Simulation summary

Crystal & Space group & Method & Result & measured \\
\hline
Ni$_{2}$Si$_{3}$ & P6$_{3}$/mmc, hexagonal & DFT-r2SCAN & ΔE$_{f}$ -0.39 eV atom⁻¹ & - \\
ZrSnSi2Se6 & P312 & r²SCAN+rVV10 & hole effective mass in the heaviest direction 1.05 m_e; energy separation to the next band at the valence band maximum 1.59 eV; smallest energy separation to the next band among states near the valence band maximum 0.96 eV; absolute VBM offset between spin channels 0.00 eV & - \\
α-mercury(I) molybdate(22$\bar{1}$) surface & - & DFT-r2SCAN & specific surface energy 0.26 J/m² & - \\
Mg$_{2}$HgZnSe$_{4}$(110) surface & I$\bar{4}$2m, tetragonal & r²SCAN+rVV10 & specific surface energy 0.52 J/m² & - \\
EuTa$_{2}$WS$_{6}$ & Amm2, orthorhombic & DFT-r2SCAN & mean atomic volume 20.9 Å³/atom & - \\
LiGa$_{2}$SbTe$_{2}$ & I$\bar{4}$m2, tetragonal & r²SCAN+rVV10 & mean atomic volume 29.0 Å³/atom & - \\
CdBeTeSe & R3m, rhombohedral & DFT-HSE06 & theoretical bandgap energy 2.22 eV & - \\
MgZnO2 & Pna21 & DFT-HSE06 & theoretical E$_{g}$^dir 3.87 eV; density ρ 4.26 g cm⁻³; energy above the lowest-energy combination of other phases 40 meV per atom & MgZnO2 (alloy, P63mc): band gap 4.5 eV (film) \\